crystal; space group; system; functional; result; observed
orthorhombic Ta3N5; -; -; GGA-PBEsol; "lattice parameter along the a axis 3.883 angstrom; cell length b 10.22 angstrom; c 10.24 angstrom; crystal density 10.01 g/cm3; avg. NN distance rNN 1.996 angstrom"; a = 3.886, b = 10.212, c = 10.262 Å (diffraction, on the paper's own axes), density 9.85 g/cm³
ilmenite-type ZnSnO3; -; -; GGA-PBE; "lattice parameter along the a axis 5.378 angstrom; c 14.29 angstrom; crystal density 6.458 g/cm3; avg. NN distance rNN 2.058 angstrom"; a = 5.284, c = 14.091 Å (powder, X-ray diffraction)
gamma-CuTi-type ZrAg; -; -; r²SCAN; "lattice parameter along the a axis 3.479 angstrom; c 6.613 angstrom; crystal density 8.259 g/cm3; avg. NN distance rNN 2.908 angstrom; minimum Ag–neighbor distance d_min 2.878 angstrom"; a = 3.468, c = 6.603 Å (diffraction)
TiSi2TaC4; P3m1; (11-20) biaxial strain, ε = +1.6%; GGA-PBE; "lattice parameter along the a axis 3.242 angstrom; c 11.09 angstrom; crystal density 5.548 g/cm3; avg. NN distance rNN 1.967 angstrom; minimum first-shell distance around Ti 2.012 angstrom; maximum distance from Ti to its first-shell neighbors 2.160 angstrom"; -